Simulation summary

Within LDA, tetragonal Zr₂GeSiO₈ [I4̄] is found to have a V/N of 9.9 Å3/atom.

tetragonal Pb₂Sn₂SeTe₃ [P4/mmm] was studied in PBE, where its V/N equals 33.0 Å3/atom.

trigonal YGa₂N₃ (yttrium gallium nitride) [P3̄m1] was studied in MACE-MPA-0 (machine-learned potential), where its V/N equals 11.3 Å3/atom.

orthorhombic intermetallic SrCaNi₅Zn₅ [Cmm2] (uniaxial strain ε = -1.5% along [100]) was studied in TPSS, where its V/N equals 15.1 Å3/atom.

Within SevenNet-0 (machine-learned potential), tetragonal PbSrRu₂O₆ (lead strontium ruthenium oxide) [P4mm] is found to have a V/N of 12.8 Å3/atom.

Within PBEsol, berlinite (AlPO₄) (uniaxial strain ε = -4.5% along [112̄0]) is found to have a V/N of 12.8 Å3/atom. When unstrained AlPO4 (P3221) is measured, the volume is 12.88 Å³/atom (298 K, diffraction).

Within LDA, orthorhombic In₂GaAlAs₂P₂ [Pmm2] is found to have a V/N of 23.4 Å3/atom.

Within optB88-vdW, Sb2Te3 [R-3m] (at 4.5 GPa) is found to have a V/N of 30.4 Å3/atom. In the lab, Sb2Te3 (R-3m) at ambient pressure shows a volume of 31.97 Å³/atom (302 K, diffraction).

rock-salt LiBr [Fm-3m] was studied in r2SCAN, where its V/N equals 20.3 Å3/atom. As measured, LiBr (Fm-3m) has a volume of 20.81 Å³/atom (diffraction).

Within PBE, hexagonal intermetallic TiMn₂ [P6₃/mmc] (under biaxial strain of +2.4% in the (0001) plane) is found to have a V/N of 13.0 Å3/atom. As measured, unstrained TiMn2 (P63/mmc) has a volume of 13.38 Å³/atom (diffraction).

L12 TiPt3 [Pm-3m] was studied in LDA, where its V/N equals 14.5 Å3/atom. When TiPt3 (Pm-3m) is measured, the volume is 14.80 Å³/atom (diffraction).

Within MACE-MPA-0 (machine-learned potential), cubic RuSi (ruthenium silicide) [Fm3̄m] (external pressure of 4.5 GPa) is found to have a V/N of 14.3 Å3/atom.

tetragonal Pb₂RuNbO₆ (lead ruthenium niobium oxide) [I4/m] was studied in PBE, where its V/N equals 13.0 Å3/atom.

cubic Sr₂CaMoO₆ (strontium calcium molybdenum oxide) [Fm3̄m] (external pressure of 2 GPa) was studied in PBEsol, where its V/N equals 13.7 Å3/atom. As measured, Sr2CaMoO6 (P21/c) at ambient pressure has a volume of 13.79 Å³/atom (diffraction).

tetragonal intermetallic MnCoNi₆ [P4/mmm] (uniaxial strain ε = +2% along [001]) was studied in MEAM (force field), where its V/N equals 11.2 Å3/atom.

Within EAM (force field), monoclinic intermetallic Ti₂NiCu [P2₁/m] (uniaxial strain ε = +1.5% along [001]) is found to have a V/N of 14.6 Å3/atom.